Within HSE06@PBE, ZnCd2Te3(010) (Imm2) (13.5 Å film) is found to have a calculated minimum direct band gap of 2.063 eV.
A neutral P vacancy in Au2PbP2 (Cmcm) (30-atom cell, from the pure elements) was studied in PET-OMat-S (machine-learned potential), where its E_form equals 1.7 eV.
SnPtMgLi(110) (F-43m) (9.1 Å film) was studied in GGA-PBEsol, where its density of states within about 0.2 eV of the Fermi energy equals 0.329 states/eV per atom.
Within GGA-PBEsol, Ag3Cd (P63/mmc) is found to have a formation energy per atom of -0.1 eV/atom.
Within PBE+D3(BJ), a sheet of GaTeCl (Pnnm) (1 layer) is found to have an IP of 6.5 eV.
Within GGA-PBEsol, Pb3S2Se(10-10) (P-3m1) (14.6 Å film) is found to have a surface energy σ of 0.4 J m-2.
Within GGA-PBE, rhombohedral GeTe(11-20) (8.4 Å film) is found to have an IP of 4.8 eV.
Within GGA-PBE, TiHfB2(100) (Pmn2_1) (6.2 Å film) (remark: doubtful: it includes the strain energy of another functional's geometry) is found to have a surface energy σ of 2.9 J m-2.
delta-TiN(001) (8.4 Å film) was studied in GGA-PBEsol, where its E_vac − EF equals 2.8 eV. Measurements on TiN (Fm-3m) find a work function of 4.7 eV.
Within DFT-LDA, the (111) surface of L12 Ni3Fe (Pm-3m) (6.0 Å film) (remark: doubtful: it includes the strain energy of another functional's geometry) is found to have a surface energy σ of 2.6 J m-2.
GaNO4(100) (I-4) (6.8 Å film) was studied in GGA-PBEsol, where its ⟨dNN⟩ equals 1.426 Å, its height difference between the highest and lowest nuclei in the film equals 8.785 Å and its min. internuclear distance equals 1.205 Å.
NiPtSi2(100) (Pmn2_1) (7.0 Å film) was studied in PET-OMat-S (machine-learned potential), where its surface energy σ equals 1.5 J m-2.
Within GGA-PBE, Al substituting for Hg in a sheet of HgSO4 (1 in 4) (remark: doubtful) is found to have an electron affinity χ of 6.1 eV.
ilmenite-type NbLiO3(0001) (9.5 Å film) was studied in GGA-PBEsol, where its surface energy σ equals 0.3 J m-2.
GaInSbAs(11-20) (P3m1) (8.6 Å film) was studied in GGA-PBEsol, where its surface energy σ equals 0.3 J m-2.
A (001) film of CoAl (about 12 Å thick (on the ordered crystal's own axes), with Ti for the outermost Al) was studied in r²SCAN, where its density of states within about 0.2 eV of the Fermi energy equals 0.850 states/eV per atom.
Al4WTi (Amm2) was studied in SevenNet-l3i5 (machine-learned potential), where its volume per atom equals 15 A^3/atom.
Within GGA-PBEsol, SnGe7C4 (Cm) is found to have a density of states within about 0.4 eV of the Fermi energy of 0.145 states/eV per atom.
Within PBE+D3(BJ), a free-standing 2D crystal of IrTaTe4 (Pmn2_1) (2 layers) is found to have an energy of cleavage of 0.6 J m-2.
A substitutional In impurity at the Sn site in SnSiGe2 (R3m) (1 in 7) was studied in rev-vdW-DF2, where its substitutional energy equals 0.3 eV.
A slab model of the (010) surface of GaInN2 (about 12 Å thick (on the ordered crystal's own axes), with Sc for the outermost In) was studied in rSCAN, where its IP equals 3.7 eV.
Within r²SCAN, a substitutional vanadium impurity at the Ti site in TiO2-II (Pbcn) (1 in 8) is found to have a calculated widest band gap in the vicinity of the Fermi level of 1.530 eV and a calculated E_LUMO − E_HOMO of 0.876 eV. Experiment gives TiO2 (Pbcn) a band gap of 3.18 eV (powder, nanostructure, valence-loss EELS and UV-VIS diffuse reflectance).
Within GGA-PBE, GaIn2P2As (P3m1) (remark: doubtful: it includes the strain energy of another functional's geometry) is found to have a formation energy per atom of -0.2 eV/atom.
Within r²SCAN, a (11-20) film of PdAu (about 7 Å thick ({110} on the underlying cubic axes), with Pt for the outermost Pd) is found to have an E_vac − EF of 5.1 eV.
The (110) surface of chalcopyrite CuInSe2 (I-42d) (4.2 Å film) was studied in GGA-PBE, where its IP equals 5.3 eV. When CuInSe2 (I-42d) is measured, the ionisation energy is 5.65 eV (single crystal, (011) face, photoelectron spectroscopy).
Within MEAM (force field), Si3C (Fmm2) (remark: doubtful: it relaxed to a cell whose proportions differ from the given one's by over 8%) is found to have a volume per atom of 16 A^3/atom.
Hf6ZrMoN4 (Imm2) was studied in WC, where its density of states within about 0.4 eV of the Fermi energy equals 0.480 states/eV per atom.
Within GGA-PBE, double perovskite RuLa2LiO6(010) (11.6 Å film) (remark: not the ground state) is found to have a net spin moment of 0.3 μ_B/atom.
Within SevenNet-l3i5 (machine-learned potential), a neutral B vacancy defect in EuB6 (Pm-3m) (28-atom cell, Eu-rich) is found to have an E_form of 1.8 eV.
Within vdW-DF-cx, Bi3Sr(111) (Pm-3m) (5.8 Å film) is found to have a surface energy σ of 0.6 J m-2.
Within MS2, a free-standing 2D crystal of GaInSSe (R3m) (3 layers) is found to have an electron affinity χ of 4.6 eV.
A neutral Al vacancy defect (site 2 of 2) in Al3GaIn2As6 (C2/m) (36-atom cell, from the pure elements) was studied in PET-OMat-S (machine-learned potential), where its E_form equals 1.0 eV.